{"compound": "CoUP2", "space_group": "P4/nmm, tetragonal", "system": "+3% uniaxial strain along [001]", "method": "LDA+SOC", "net moment [μB per atom]": 0.29}
{"compound": "SnCo2Fe", "space_group": "P4/mmm, tetragonal", "observed": "SnCo2Fe (Fm-3m): saturation moment per atom 1.295 μB (film, 5 K, magnetometry)", "method": "OFR2", "net moment [μB per atom]": 1.36}
{"compound": "Fe2AsI", "space_group": "R3m", "method": "DFT (PBEsol)", "net moment [μB per atom]": 1.04}
{"compound": "Ni2PdPtFe4", "space_group": "Cmmm, orthorhombic", "system": "at 2.5 GPa", "method": "DFT (PBEsol)", "net moment [μB per atom]": 1.60}
{"compound": "AgCoRu6", "space_group": "Pm-3, cubic", "method": "DFT (PBEsol)", "remark": "doubtful", "net moment [μB per atom]": 0.16}
{"compound": "MgNdPO", "space_group": "R-3m, rhombohedral", "method": "B3LYP", "net moment [μB per atom]": 0.75}
{"compound": "MnMoSe4", "space_group": "C2/m, monoclinic", "system": "on the lattice of CrMnSe4", "method": "SOGGA", "net moment [μB per atom]": 0.47}
{"compound": "VZr2HfN4", "space_group": "C2, monoclinic", "system": "spins alternating (110) planes", "method": "r2SCAN+rVV10", "net moment [μB per atom]": 0.00}
{"compound": "Fe2YbO4", "space_group": "C2/m, monoclinic", "method": "r2SCAN meta-GGA", "remark": "4f moments left out", "net moment [μB per atom]": 0.00}
{"compound": "FeSnPb", "space_group": "Ima2", "system": "spins alternating (001) planes", "method": "rMS-RPBEl", "net moment [μB per atom]": 0.00}
{"compound": "Ni2FePt2Si2", "space_group": "C2/m, monoclinic", "system": "spins 120° spiral", "method": "DFT-LDA", "net moment [μB per atom]": 0.00}
{"compound": "GaNiLa2O6", "space_group": "C2/m, monoclinic", "system": "spins alternating (010) planes", "method": "r2SCAN meta-GGA", "net moment [μB per atom]": 0.00}
{"compound": "SrNiO2", "space_group": "Cmcm", "system": "on the lattice of SrZnO2", "method": "mBEEF", "net moment [μB per atom]": 0.50}
{"compound": "gadolinium oxychloride (GdOCl)", "space_group": "P4/nmm, tetragonal", "system": "+1.5% uniaxial strain along [001]", "method": "GAM", "net moment [μB per atom]": 2.33}
{"compound": "PtFeB2", "space_group": "Amm2, orthorhombic", "method": "r2SCAN+rVV10", "net moment [μB per atom]": 0.39}
{"compound": "Al6NiRhCo4", "space_group": "Imm2, orthorhombic", "system": "+0.5% uniaxial strain along [001]", "method": "HSE06 hybrid DFT", "net moment [μB per atom]": 0.29}
{"compound": "Mn2TiS6", "space_group": "C2/m, monoclinic", "system": "at 4 GPa", "method": "HSE06 hybrid DFT", "net moment [μB per atom]": 0.66}
{"compound": "MoReS3Se", "space_group": "P3m1", "method": "rev-vdW-DF2", "net moment [μB per atom]": 0.07}
{"compound": "AlFeNbMg", "space_group": "F-43m, cubic", "system": "on the lattice of MgNbRuAl", "method": "r2SCAN meta-GGA", "net moment [μB per atom]": 0.11}
{"compound": "BaNiC2O6", "space_group": "R-3m", "method": "r2SCAN-L", "remark": "not the ground state", "net moment [μB per atom]": 0.20}
{"compound": "Ni2Co3Fe3", "space_group": "P4mm, tetragonal", "system": "on the lattice of Fe3Co3Pt2", "method": "DFT (PBEsol)", "net moment [μB per atom]": 1.84}
{"compound": "Fe3Pb4O8Cl", "space_group": "P4/mmm, tetragonal", "method": "r2SCAN meta-GGA", "net moment [μB per atom]": 0.92}
{"compound": "VNbF6", "space_group": "Fm-3m, cubic", "method": "r2SCAN meta-GGA", "remark": "not the ground state", "net moment [μB per atom]": 0.25}
{"compound": "iron antimonate (FeSbO4)", "space_group": "I41md, tetragonal", "method": "HSE06 hybrid DFT", "net moment [μB per atom]": 0.00}
{"compound": "PbSrCrSnO6", "space_group": "F-43m", "system": "on the lattice of BaSrCrSnO6", "method": "r2SCAN meta-GGA", "net moment [μB per atom]": 0.20}
{"compound": "CrPSiO", "space_group": "Pmc21, orthorhombic", "system": "spins up-up-down-down", "method": "HSE06 hybrid DFT", "net moment [μB per atom]": 0.00}
{"compound": "MnV2S2Se2", "space_group": "C2/m", "system": "spins up-up-down", "method": "MGGAC", "net moment [μB per atom]": 0.17}
{"compound": "CuCoFe2B4", "space_group": "Imm2, orthorhombic", "method": "AM05", "net moment [μB per atom]": 0.18}
{"compound": "Ni8PdAu3", "space_group": "P-6m2", "method": "optPBE-vdW", "net moment [μB per atom]": 0.35}
{"compound": "Ba3CaTi4O10", "space_group": "I4/mmm", "method": "r2SCAN+SOC", "net moment [μB per atom]": 0.04}
{"compound": "InAu2Gd2", "space_group": "P4/mbm, tetragonal", "method": "HSE06 hybrid DFT", "net moment [μB per atom]": 3.00}
{"compound": "Co2Ag", "space_group": "I4/mmm", "method": "DFT-LDA", "net moment [μB per atom]": 1.07}